[GGA-PBEsol] Zn₅Cu₄ (space group I4/mmm, No. 139): volume = 12.5 Å^3/atom
[LDA] Pt₃PdTe₅Se₃ (space group R3, No. 146): volume = 21.6 Å^3/atom
[optPBE-vdW] Pb3SSe2 (space group P21/m): volume = 29.4 Å^3/atom
[GGA-PBEsol] In₅P₂Sb₃ (space group Immm, No. 71): volume = 24.5 Å^3/atom
[r²SCAN] SnNi₂Sr₂Si₃ (space group Cm, No. 8): volume = 19.7 Å^3/atom
[PET-MAD-S 1.6 (machine-learned potential)] ZnSrBaP₂ (space group Cmc2₁, No. 36): volume = 26.7 Å^3/atom
[GGA-PBEsol] BaZn2Sb2 (space group P4/nmm): volume = 25.6 Å^3/atom
[HSE] CeCs₂Br₆ (space group P3̄m1, No. 164): volume = 40.1 Å^3/atom
[GGA-PBEsol] Ga₂Pd₂PtRh (space group Pmc2₁, No. 26): volume = 14.2 Å^3/atom
[GGA-PBEsol] wurtz-stannite Cu₂MgSiS₄: volume = 18.3 Å^3/atom [expt.: volume = 18.83 Å³/atom (293 K, diffraction)]
[GGA-PBEsol] PbYbLi (space group P6̄m2, No. 187): volume = 24.0 Å^3/atom [expt.: volume = 25.42 Å³/atom (293 K, diffraction)]
[PET-OMat-S (machine-learned potential)] Y4Co2Pd (space group C2/m): volume = 22.0 Å^3/atom